Computed values

According to DD-RSH-CAM, HfSSe [P63mc] has a calculated VBM–CBM gap of 1.5 eV. At the HSE06 level, γ-Si3N4 [Fd-3m] (-0.8% uniaxial strain along [110]) shows a calculated VBM–CBM gap of 4.7 eV. Experiment gives unstrained Si3N4 (cubic spinel, Fd-3m) a band gap of 4.8 eV (powder, soft X-ray absorption and emission spectroscopy). At the HSE06 level, La₄Au₃Li [Pmm2] (lattice parameters set to La₄Au₃Zn values) shows a calculated VBM–CBM gap of 0.0 eV. According to HISS, Pb₂SiC [R3m] (at 1 gigapascals) has a calculated VBM–CBM gap of 0.0 eV. According to r2SCAN, Sr3Cd2SnGe [C2/c] has a calculated VBM–CBM gap of 0.0 eV. At the PBEsol level, anti-CdI2-type Ti2O [P-3m1] (-0.5% uniaxial strain along [0001]) shows a calculated VBM–CBM gap of 0.0 eV. According to HSE06, WRuNi₂ [I4/mmm] has a calculated VBM–CBM gap of 0.0 eV. At the HSE06 level, HNiOF [R3m] (up-up-down-down spin configuration) shows a calculated VBM–CBM gap of 5.3 eV. At the rev-vdW-DF2 level, ReSSe [R3m] shows a calculated VBM–CBM gap of 0.0 eV. Experimentally, ReSSe (alloy, P-1) has an optical gap of 1.39 eV (exciton peak in optical absorption). At the PBE0-1/3 level, SiSe₂ [P2₁/c] (ε_[010] = -2%, uniaxial) shows a calculated VBM–CBM gap of 4.5 eV. As measured, unstrained SiSe2 (phase not stated) has a band gap of 2.4 eV. At the HSE06 level, Pb₄CdS₂Te₃ [Cm] (at 2 gigapascals) shows a calculated VBM–CBM gap of 0.8 eV. According to r2SCAN+rVV10, Pb₄GeSe₃Te₂ [R3̄m] (lattice parameters set to Pb₄SnSe₃Te₂ values) has a calculated VBM–CBM gap of 0.6 eV. At the LDA level, YInI [P3̄m1] shows a calculated VBM–CBM gap of 0.0 eV. According to HISS, NbV3Mo2Si2 [Pmm2] has a calculated VBM–CBM gap of 0.0 eV. According to DD-r2SCANH, CH₄N₂Se [P4̄2₁m] (biaxial ε_∥ = +3%, (001) plane) has a calculated VBM–CBM gap of 6.5 eV. At the GFN1-xTB (tight binding) level, Ge₃Si₄C₃ [Cm] (at 16 gigapascals) shows a calculated VBM–CBM gap of 0.0 eV. At the HSE12s level, MnNi₂ [P2₁/m] (ε_[100] = -3%, uniaxial) shows a calculated VBM–CBM gap of 0.0 eV. At the r2SCAN level, Li2MnGeSe4 [I-42m] (spins 120° spiral) shows a calculated VBM–CBM gap of 1.6 eV. According to PBEsol+SOC, TaSn₂S₂Se₄ [Cm] has a calculated VBM–CBM gap of 0.0 eV. According to MS-B86bl, CdSiAs₂ [Amm2] has a calculated VBM–CBM gap of 0.0 eV. As measured, CdSiAs2 (chalcopyrite, I-42d) has a band gap of 1.6 eV (298 K). According to rSCAN, Ba₄CuAuSb₂ [P4/mmm] has a calculated VBM–CBM gap of 0.6 eV. According to HSEsol, LuI₃ [P6₃/m] has a calculated VBM–CBM gap of 3.2 eV. Experiment gives LuI3 (R-3) a band gap of 4.2 eV. At the DD-r2SCANH level, MgZn₂O₃ [P3̄m1] (biaxial ε_∥ = +1.6%, (0001) plane) shows a calculated VBM–CBM gap of 4.1 eV. Experiment gives MgZn2O3 (alloy, P63mc) a band gap of 3.99 eV (film, optical transmission). According to AM05, In₂Pt [I4/mcm] (lattice parameters set to In₂Cu values) has a calculated VBM–CBM gap of 0.0 eV.